First-principles data

Q: What does r2SCAN+rVV10 give for Rb3Mo7S14F3 [No. 174]?
A: The energy of formation is -1.3 eV/atom.

Task: estimate the r2SCAN+rVV10 result for BaCdHf2Se6 [No. 162].
Answer: calculated band gap 1.6 eV

Task: estimate the HSE06 result for Cs2TlF5 [No. 123].
Answer: energy of formation -2.4 eV/atom

Task: estimate the r2SCAN result for LiYSn [No. 194].
Answer: bulk modulus 56 GPa

Task: estimate the r2SCAN+U result for CrSb3O6 [No. 46].
Answer: density 5.13 g/cm³ and energy above competing phases 107 meV/atom

Task: estimate the r2SCAN+rVV10 result for AgAsSe [No. 62].
Answer: energy of formation -0.1 eV/atom

Task: estimate the r2SCAN+rVV10 result for LiAlC [R-3m].
Answer: density 2.48 g/cm³, energy above competing phases 8 meV/atom and cohesive energy 4.59 eV/atom

Q: What does r2SCAN+U give for Ba2CoFeO6 [No. 99]?
A: The energy of formation is -2.0 eV/atom.

Q: What does HSE06 give for Y2ZnSe4 [No. 227]?
A: The calculated band gap is 1.1 eV.

Task: estimate the r2SCAN result for phoenicochroite (Pb2CrO5).
Answer: calculated band gap 1.9 eV
As measured, Pb2CrO5 (C2/m) has a band gap of 2.2 eV (film, spectral photoconductivity).

Q: What does r2SCAN+rVV10 give for Ag3CuF6 [No. 148]?
A: The volume is 13 Å³/atom.

Q: What does r2SCAN give for CoZr4N4 [Cmcm]?
A: The density is 7.21 g/cm³, the cohesive energy is 6.80 eV/atom and the states at Fermi level is 0.34 per eV per atom.

Q: What does r2SCAN+U+rVV10 give for BiNiO3 [R3c]?
A: The largest atomic moment is 1.42 μB, the magnetisation is 0.20 T, the size of the spin polarisation at Fermi level is 99 % and the lead of parallel spins over the best other order is 33 meV per magnetic atom.
Measurements on BiNiO3 (P-1) find an ordered moment of 1.76 μB (for Ni, 5 K, neutron powder diffraction).

Task: estimate the HSE06 result for TiTaTeI7 [No. 3].
Answer: calculated band gap 0.5 eV

Q: What does rev-vdW-DF2 give for Lu2SbSe3I3 [No. 8]?
A: The net moment is 0.0 μB/atom.

Task: estimate the r2SCAN result for Mn5F12 [No. 2].
Answer: volume 13 Å³/atom